{"formula": "W-Mo compound WMo₄", "sg": "Fmmm, no. 69", "xc": "PBEsol", "atomic volume [Å³ per atom]": 15}
{"formula": "Si₃Sn₂Ge", "sg": "Cm, no. 8", "xc": "GFN1-xTB (tight binding)", "atomic volume [Å³ per atom]": 25}
{"formula": "FeTi2S2Se2", "sg": "C2/m", "xc": "PET-OMat-S (machine-learned potential)", "atomic volume [Å³ per atom]": 17}
{"formula": "tantalum niobium antimonide (Ta₅NbSb₂)", "sg": "P-4m2, no. 115", "xc": "PBE", "atomic volume [Å³ per atom]": 19}
{"formula": "zinc hafnium oxide (Zn₂HfO₄)", "sg": "Fd-3m, no. 227", "xc": "MACE-MPA-0 (machine-learned potential)", "atomic volume [Å³ per atom]": 12}
{"formula": "TiVWNbO₈", "sg": "Pmmm, no. 47", "xc": "PBEsol", "atomic volume [Å³ per atom]": 11}
{"formula": "sodium lanthanum titanium oxide (NaLaTi₂O₆)", "sg": "Amm2, no. 38", "xc": "PBE", "atomic volume [Å³ per atom]": 12}
{"formula": "Ge2BiSbTe5", "sg": "Cm", "xc": "PET-OMat-S (machine-learned potential)", "atomic volume [Å³ per atom]": 33}
{"formula": "tetragonal SrZrO3", "sg": "I4/mcm", "observed": "SrZrO3 (Pnma): volume 13.79 Å³/atom (diffraction)", "xc": "r2SCAN", "atomic volume [Å³ per atom]": 14}
{"formula": "Ag3O4", "sg": "P21/c", "observed": "volume 12.84 Å³/atom (diffraction)", "xc": "PBEsol", "atomic volume [Å³ per atom]": 13}
{"formula": "In3Ga3P3Sb2As", "sg": "Cm", "xc": "PET-OMAD-S (machine-learned potential)", "atomic volume [Å³ per atom]": 26}
{"formula": "L11 PtAg", "xc": "SevenNet-0 (machine-learned potential)", "atomic volume [Å³ per atom]": 17}
{"formula": "L12 Pd₃Au", "xc": "PBEsol", "atomic volume [Å³ per atom]": 15}
{"formula": "MgZnSiGeO6", "sg": "R3", "xc": "PBEsol", "atomic volume [Å³ per atom]": 9}
{"formula": "LaSbTe", "sg": "P4/nmm", "xc": "PET-OMat-S (machine-learned potential)", "atomic volume [Å³ per atom]": 31}
{"formula": "indium gallium arsenide (In₂Ga₃As₅)", "sg": "Cm, no. 8", "xc": "r2SCAN", "atomic volume [Å³ per atom]": 25}
{"formula": "Pb₂SSe", "sg": "R-3m, no. 166", "xc": "PET-MAD-S 1.6 (machine-learned potential)", "atomic volume [Å³ per atom]": 28}
{"formula": "zirconium titanium nitride (ZrTi₂N₃)", "sg": "I4/mmm, no. 139", "xc": "MACE-MPA-0 (machine-learned potential)", "atomic volume [Å³ per atom]": 11}
{"formula": "Al₂AsP", "sg": "P-4m2, no. 115", "xc": "MS2", "atomic volume [Å³ per atom]": 22}
{"formula": "Cd₅S₃Te₂", "sg": "I-4m2, no. 119", "xc": "PET-OMat-S (machine-learned potential)", "atomic volume [Å³ per atom]": 30}
{"formula": "TaWCO", "sg": "P3m1, no. 156", "xc": "MACE-MPA-0 (machine-learned potential)", "atomic volume [Å³ per atom]": 13}
{"formula": "HfSiO₄", "sg": "Cmmm, no. 65", "observed": "HfSiO4 (I41/amd): volume 10.73 Å³/atom (diffraction)", "xc": "PET-OMAD-S+D3(BJ) (machine-learned potential)", "atomic volume [Å³ per atom]": 10}
{"formula": "sodium nickel fluoride (Na₂NiF₆)", "sg": "Fm-3m, no. 225", "xc": "MS2", "atomic volume [Å³ per atom]": 12}
{"formula": "β-Si₃N₄", "observed": "volume 10.42 Å³/atom (diffraction)", "xc": "PET-OMAD-S (machine-learned potential)", "atomic volume [Å³ per atom]": 10}
{"formula": "Sc2O3", "sg": "R3m", "observed": "Sc2O3 (Ia-3): volume 11.96 Å³/atom (diffraction)", "xc": "SevenNet-l3i5+D3(BJ) (machine-learned potential)", "atomic volume [Å³ per atom]": 12}
{"formula": "cubic CoGe", "xc": "SevenNet-0 (machine-learned potential)", "atomic volume [Å³ per atom]": 13}
{"formula": "Mg₂CdZn₂CuO₆", "sg": "Cm, no. 8", "xc": "MACE-MPA-0 (machine-learned potential)", "atomic volume [Å³ per atom]": 13}
{"formula": "Cd₂Zn₆SeS₅Te₂", "sg": "Cmm2, no. 35", "xc": "Stillinger-Weber (force field)", "atomic volume [Å³ per atom]": 24}
{"formula": "titanium cobalt nitride (TiCo₃N)", "sg": "Pm-3m, no. 221", "xc": "PBEsol", "atomic volume [Å³ per atom]": 10}
{"formula": "cadmium lead tin sulfide (CdPb₃Sn₂S₆)", "sg": "Pm, no. 6", "xc": "PET-MAD-S 1.6 (machine-learned potential)", "atomic volume [Å³ per atom]": 25}
{"formula": "CdI2-type HfSe₂", "xc": "MACE-MPA-0+D3(BJ) (machine-learned potential)", "atomic volume [Å³ per atom]": 24}
{"formula": "K₃S₂O", "sg": "P3, no. 143", "xc": "SevenNet-l3i5 (machine-learned potential)", "atomic volume [Å³ per atom]": 27}